NbRh2Pd (P4/mmm) by PBEsol -> bulk modulus 263 GPa
Mg$_{2}$Cd$_{3}$SSe$_{4}$ (No. 160), -0.75% biaxial strain in the (0001) plane by r²SCAN -> lowest optical phonon at the zone centre (negative if imaginary) 25.68 cm⁻¹, mean electronic relative permittivity 5.333, long-wavelength refractive index (mean over directions) 2.309
intermetallic CaAlIn$_{5}$ (No. 123) by PET-MAD-S 1.6 (machine-learned potential) -> bulk modulus 39 GPa
hafnium tin selenide HfSn$_{2}$Se$_{6}$ (No. 164) by r2SCAN+D3(BJ) -> lattice constant a 3.799 Å, lattice constant c 18.70 Å, density 6.321 g/cm³, mean distance to the nearest neighbour 2.695 Å
MoNb5N6 (P-62m) by rev-vdW-DF2 -> volume 10.6 Å³ per atom
calcium nickel boride CaNi$_{3}$B (No. 99), on the lattice of CaPt3B by optPBE-vdW (remark: doubtful: a control may not isolate what it is meant to, or may not be quite as described) -> lowest optical phonon at the zone centre (negative if imaginary) 99.59 cm⁻¹
D019 Fe$_{3}$Ga, -0.8% biaxial strain in the (10-10) plane by r²SCAN -> volume 12.1 Å³ per atom; vs expt.: unstrained Fe3Ga (Pm-3m): volume = 12.45 Å³/atom (diffraction)
MnCo3Ga4 (P4/mmm), +3% uniaxial strain along [001] by PBEsol+DMFT -> largest lasting moment of a d shell in the paramagnet 2.726 μB, largest instantaneous moment of a d shell 3.100 μB
HgPbF6 (R-3) by LDA (remark: doubtful: it relaxed to a cell whose proportions differ from the given one's by over 8%) -> formation energy -1.90 eV per atom
CdHgS2 (P-4m2) by PBEsol (remark: without LO-TO splitting) -> highest zone-center phonon 280 cm⁻¹
Ti$_{2}$N$_{2}$Se (No. 164) by AM05 -> volume 12.6 Å³ per atom
wulfenite (PbMoO$_{4}$) (No. 88) by PET-OMAD-S (machine-learned potential) -> volume 14.7 Å³ per atom; vs expt.: volume = 14.88 Å³/atom (diffraction)
cesium silver calcium telluride CsAgCaTe$_{2}$ (No. 119) by PET-OMat-S+D3(BJ) (machine-learned potential) -> lowest optical phonon at the zone centre (negative if imaginary) 47.11 cm⁻¹
intermetallic Sr$_{5}$Mg (No. 123) by r²SCAN -> density of states within about 0.2 eV of the Fermi level 1.206 states/eV per atom, Drude plasma energy (mean over directions) 3.015 eV, Drude plasma energy (in the basal plane) 3.111 eV, resistivity times mean free path, ρλ (mean over directions) 19.51 10⁻¹⁶ Ω m², resistivity times mean free path, ρλ (in the basal plane) 19.39 10⁻¹⁶ Ω m²
Sn2PbSi (P-6m2), -1% uniaxial strain along [0001] by HSE06 -> volume 32.1 Å³ per atom
strontium yttrium scandium telluride SrYScTe$_{4}$ (No. 10), +0.8% biaxial strain in the (001) plane by HSE06 -> calculated smallest direct gap 1.320 eV, energy relative to the unstrained cell 0.971 meV/atom, mean in-plane stress, positive in tension 0.535 GPa
indium aluminum gallium selenide In$_{2}$AlGaSe$_{6}$ (No. 1) by EV93 -> calculated smallest direct gap 1.562 eV
SeP$_{2}$O$_{6}$F$_{2}$ (No. 147) by SevenNet-l3i5+D3(BJ) (machine-learned potential) -> volume 13.4 Å³ per atom
SrCu$_{3}$S$_{2}$O$_{2}$ (No. 38) by MACE-MPA-0 (machine-learned potential) (remark: doubtful: the cell and its end members may not have kept one structure) -> energy of mixing from SrCu3O4 and SrCu3S4 in the Cmmm structure 103.6 meV/atom
LuScSi$_{2}$O$_{7}$ (No. 5) by PBEsol -> lowest optical phonon at the zone centre (negative if imaginary) 117.3 cm⁻¹, mean electronic relative permittivity 3.475, long-wavelength refractive index (mean over directions) 1.864
Fe2Si (P-3m1), +1% biaxial strain in the (0001) plane by PBEsol -> volume 10.5 Å³ per atom
intermetallic PtAg$_{3}$ (No. 221), at 8 GPa by HSE06 -> calculated band gap 0.00 eV
intermetallic Hf$_{3}$Zn$_{2}$In (No. 123) by PBEsol -> formation energy -0.20 eV per atom
CdSiP2 (I-42d) by PET-OMAD-S (machine-learned potential) -> lowest optical phonon at the zone centre (negative if imaginary) 62.67 cm⁻¹, mean lattice thermal conductivity at 300 K 10.72 W/(m K), lattice thermal conductivity across the c axis at 300 K 11.00 W/(m K), lattice thermal conductivity along the c axis at 300 K 10.17 W/(m K), mean lattice thermal conductivity at 300 K with a single isotope of each element 11.03 W/(m K); vs expt.: thermal conductivity = 13.6 W/(m K) (295 K), thermal conductivity = 13.6 W/(m K) (chalcopyrite, single crystal)
rock-salt CsF (Fm-3m), +2.25% biaxial strain in the (001) plane by WC -> electron effective mass 0.41 electron masses
tin silicide Sn$_{7}$Si$_{9}$ (No. 160) by HSE06 -> density of states within about 0.4 eV of the Fermi level 0.113 states/eV per atom
intermetallic AlYPd$_{2}$ (No. 123), on the lattice of MgYPd2 by HSEsol -> density of states within about 0.2 eV of the Fermi level 0.368 states/eV per atom, mean Fermi velocity 7.903 10⁵ m/s
intermetallic ScAu$_{5}$ (No. 216) by LDA -> density of states within about 0.2 eV of the Fermi level 0.559 states/eV per atom
Cs$_{2}$SeF$_{2}$Cl$_{4}$ (No. 139) by HSE06 (remark: without LO-TO splitting) -> highest zone-center phonon 473 cm⁻¹
intermetallic Zr$_{3}$Sc$_{2}$Zn (No. 123) by HSE06 -> lowest optical phonon at the zone centre (negative if imaginary) 76.70 cm⁻¹
Mg4IrAuIn2 (P-6m2) by SG4 -> volume 19.8 Å³ per atom
rubidium potassium zinc phosphide RbKZn$_{2}$P$_{2}$ (No. 164) by PBEsol -> elastic Debye temperature 318.8 K